First-principles data

- SrTiO3(100) with a ZnSnP2(100) overlayer, coincidence cell 2: r2SCAN+rVV10 with HSE06 band edges valence band offset ΔEv (positive if lower in the substrate) 0.880 eV, conduction band offset ΔEc (positive if lower in the substrate) -0.738 eV
- β-quartz-type aluminium arsenate: r2SCAN mean atomic volume 15.9 Å^3/atom [experimental value: AlAsO4 (P3121): volume 13.66 Å³/atom (diffraction)]
- film of Cr3C(001) on WC(11-20), coincidence cell 3: r2SCAN+rVV10 work of separation 6.49 J/m^2, smallest cross-interface atomic separation 1.88 Å, contact potential -0.321 eV
- MoSTe/InSe bilayer: r2SCAN+rVV10 interface binding energy 14.3 meV/Å^2, interface spacing 3.74 Å, dipole-induced potential step at the interface -0.0886 eV
- Mg(OH)2 on WSSe: r2SCAN+rVV10 with HSE06 band edges (remark: this method failed a lab check: barrier for holes) valence band offset ΔEv (positive if lower in the top layer) 0.475 eV
- R-3m MgCN2(11-20) on P3221 SiO2(10-10), fit 2: r2SCAN+rVV10 smallest cross-interface atomic separation 1.72 Å, interfacial dipole shift -2.04 eV
- F-43m AgI(111)A on P63/mmc MoTe2(0001), fit 2: r2SCAN+rVV10 work of separation 0.238 J/m^2, smallest cross-interface atomic separation 3.05 Å, interfacial dipole shift 0.943 eV
- film of cubic GeTe(111) on SrZn2P2(0001): r2SCAN+rVV10 work of separation 0.610 J/m^2, smallest cross-interface atomic separation 2.47 Å, interfacial dipole shift -0.518 eV
- zinc-blende GeSi in F-43m, (100) surface: r2SCAN (remark: may be polar) surface energy per unit area 1.33 J/m^2
- 1L-antimonene on a Pd(111) electrode: r2SCAN+rVV10 with HSE06 band edges (remark: the sheet didn't stay whole; this method failed a lab check: a barrier's change between two contacts, against spectra) electron Schottky barrier 1.01 eV, hole Schottky barrier 0.461 eV
- film of NbTe4(110) on Ca2ZnN2(110): r2SCAN+rVV10 smallest cross-interface atomic separation 2.25 Å, interfacial dipole shift 0.618 eV
- film of WN(10-10) on TiO2(100) [P4_2/mnm]: r2SCAN+rVV10 (remark: this method failed a lab check: work of separation) work of separation 0.961 J/m^2